DFT results

r2SCAN predicts that Ag₂SeO₄ in Fddd, No. 70 has a calculated minimum direct band gap of 1.10 eV.
r2SCAN predicts that AcPt₂Si in Cmcm, No. 63 has a magnetization M of 0.00 μB/atom.
r2SCAN gives MgCo₆P₄ in P6̄m2, No. 187 a density of 6.79 g/cm³, a cohesive energy per atom of 4.50 eV/atom and a DOS at the Fermi level of 0.40 per eV per atom.
optB86b-vdW predicts that HgAs2O3 in P6/mmm has a formation energy from the elements of -0.91 eV/atom.
VASP (PBEsol) predicts that Ge, doped with 10^19.7 cm⁻³ Ga, grown at 900 °C (remark: in holes, at the solubility limit) has a log10 of the doping limit per cubic centimeter of 20.96.
r2SCAN+rVV10 gives NiS₂ in Fd3̄m, No. 227 a volume per atom of 16.9 Å³ per atom. Experimentally, NiS2 (Pa-3) has a volume of 15.33 Å³/atom (diffraction).
the learned potential PET-MAD (on structures that it relaxed and DFT didn't) predicts that LaMg₂Ni in Cmcm, No. 63 (ion: H, by: interstitial) has a H interstitial migration energy Em (machine learning interatomic potential) of 0.29 eV and a MLFF-predicted migration energy Em for 3D diffusion of H_i of 0.51 eV.
r2SCAN predicts that Ca₂YAcNi₈ in R3m, No. 160 has a volume per atom of 15.6 Å³ per atom.
HSE06+D3 gives ScGaO₂ in R3m, No. 160 a formation energy from the elements of -2.41 eV/atom.
r2SCAN gives KLi₅Nb₆O₁₂ in P31m, No. 157 a volume per atom of 10.2 Å³ per atom.
r2SCAN predicts that LiP in P2₁/c, No. 14 has a density of 2.01 g/cm³, an energy relative to the most stable decomposition products of -8 meV per atom and a cohesive energy per atom of 3.09 eV/atom. In experiments on LiP (P21/c), the density is 2.022 g/cm³ (LiAs type, single crystal, X-ray density, X-ray diffraction).
r2SCAN gives the (0001) Li₂La₃Rh₇ surface in R3̄m, No. 166 a specific surface energy of 1.09 J m-2.
r2SCAN predicts that LaNi₂Sn₂ in P4/nmm, No. 129 has a magnetization M of 0.00 μB/atom.
HSE06 predicts that Pb₂LaF₇ in I4/mmm, No. 139 has a calculated Eg of 5.97 eV.
r2SCAN gives ScPtB₄ in Cmmm, No. 65 a density of 7.96 g/cm³, an energy relative to the most stable decomposition products of 99 meV per atom, a cohesive energy per atom of 6.22 eV/atom and a DOS at the Fermi level of 0.43 per eV per atom.
DD-r2SCANH with spin-orbit coupling gives CdGa₂Se₂S₂ in C2, No. 5 a calculated Eg of 3.25 eV. In the lab, CdGa2Se2S2 (phase not stated) shows a band gap of 2.67 eV (300 K, direct, absorption).
r2SCAN gives LuYO₂Br₂ in Pmma, No. 51 an electronic contribution to the dielectric constant from r2SCAN of 3.81.
r2SCAN+U predicts that CdI2-type CoO₂ has a volume per atom of 10.5 Å³ per atom. As measured, CoO2 (Cm) has a volume of 10.12 Å³/atom (diffraction).
r2SCAN gives BaMg(CO₃)₂ in R3̄c, No. 167 a magnetization M of 0.00 μB/atom.
r2SCAN gives the (20-21) surface of ScPtSn in P-62m a specific surface energy of 1.24 J m-2.
VASP (PBEsol) gives Si, doped with 10^17.9 cm⁻³ B, grown at 750 °C a log₁₀ of the free-hole density nh in cm⁻³ of 17.86, a thermal ionisation energy of the acceptor of 0.0263 eV, a log₁₀ of the solubility C_sol in cm⁻³ of 19.32 and a thermodynamic supersaturation of -0.362 eV.
r2SCAN gives ThNb₆Sn₆ in P6/mmm, No. 191 a volume per atom of 21.6 Å³ per atom.
HSE (33% exact exchange) defect energies with mass action gives Li-doped CuGaSe₂ (10^18.8 cm⁻³) grown at 950 °C with an anion share of 1 and a Cu share of 0.75 (remark: a lower limit) a log₁₀ of the solubility C_sol in cm⁻³ of 21.50.
r2SCAN gives the (011) Nb₃Os₂CuSn₃ surface in Imm2, No. 44 (remark: may be polar) a specific surface energy of 2.08 J m-2.